* rock-salt LiCl [Fm-3m]: PET-MAD-S 1.6 (machine-learned potential) formation energy from the elements -2.08 eV per atom; vs experiment: formation enthalpy = -408.6 kJ/mol (298 K)
* rhombohedral ordered Hg0.5Zn0.5Te [R-3m]: rSCAN (remark: doubtful: it includes the strain energy of another functional's geometry) formation energy from the elements -0.12 eV per atom
* hexagonal ordered CaS0.5Se0.5 [P-6m2]: PBEsol+D3(BJ) formation energy from the elements -2.03 eV per atom
* hexagonal InTaC2 [P6_3mc]: PET-OMAD-S (machine-learned potential) formation energy from the elements 0.51 eV per atom
* tetragonal LaYIn2O6 [P4/mmm]: r²SCAN formation energy from the elements -2.39 eV per atom
* hexagonal KMo2AgC2 [P-6m2]: SevenNet-l3i5 (machine-learned potential) formation energy from the elements 0.46 eV per atom
* B2 ZnAu [Pm-3m]: GGA-PBE formation energy from the elements -0.21 eV per atom; vs experiment: formation enthalpy = -46.1 kJ/mol (298 K)
* beta-quartz GeO2 [P6222]: r²SCAN (remark: doubtful: it includes the strain energy of another functional's geometry) formation energy from the elements -1.66 eV per atom; vs experiment: GeO2 (phase not stated): formation enthalpy = -131.7 kcal/mol (298 K)
* breithauptite (NiSb) [P63/mmc]: GGA-PBE (remark: doubtful: it includes the strain energy of another functional's geometry) formation energy from the elements -0.26 eV per atom; vs experiment: formation enthalpy = -66.2 kJ/mol (NiAs type, 298 K)
* monoclinic Al6P4SbAs [Cm]: rVV10 (remark: doubtful: it includes the strain energy of another functional's geometry) formation energy from the elements -0.53 eV per atom
* cubic ReMn2Si [Fm-3m]: GGA-PBEsol formation energy from the elements -0.23 eV per atom
* monoclinic ordered Ta0.4Nb0.6C [C2/m]: GGA-PBEsol formation energy from the elements -0.66 eV per atom
* hexagonal In2GaAlO6 [P-6m2]: GGA-PBE formation energy from the elements -1.97 eV per atom
* rhombohedral SrAl2HfO6 [R32]: GGA-PBE formation energy from the elements -2.93 eV per atom
* SnPbSSe [R3m]: GGA-PBE formation energy from the elements -0.47 eV per atom
* rhombohedral ordered Hf0.25Zr0.75Se2 [R-3m]: MACE-MPA-0 (machine-learned potential) formation energy from the elements -1.10 eV per atom
* rhombohedral SbAlO3 [R3m]: GGA-PBEsol formation energy from the elements -2.19 eV per atom
* cubic Al4PN3 [P-43m]: PET-MAD-S 1.6 (machine-learned potential) formation energy from the elements -1.13 eV per atom
* Tb3Co3Ga [Cmcm]: GGA-PBE formation energy from the elements -0.34 eV per atom
* trigonal Ge5Si2C [P3m1]: GGA-PBEsol formation energy from the elements 0.33 eV per atom
* MnFePt6 [P4/mmm]: MS2 (remark: doubtful: it includes the strain energy of another functional's geometry) formation energy from the elements -0.34 eV per atom
* hexagonal Sr3Cr2MnO9 [P6_3/mmc]: PBE+U formation energy from the elements -2.55 eV per atom
* hexagonal La5Pb3 [P6_3/mcm]: r²SCAN formation energy from the elements -0.76 eV per atom; vs experiment: formation enthalpy = -577 kJ/mol (300 K, direct isoperibol calorimetry)
* cubic Be2MnCo [Fm-3m]: MACE-MPA-0 (machine-learned potential) formation energy from the elements -0.26 eV per atom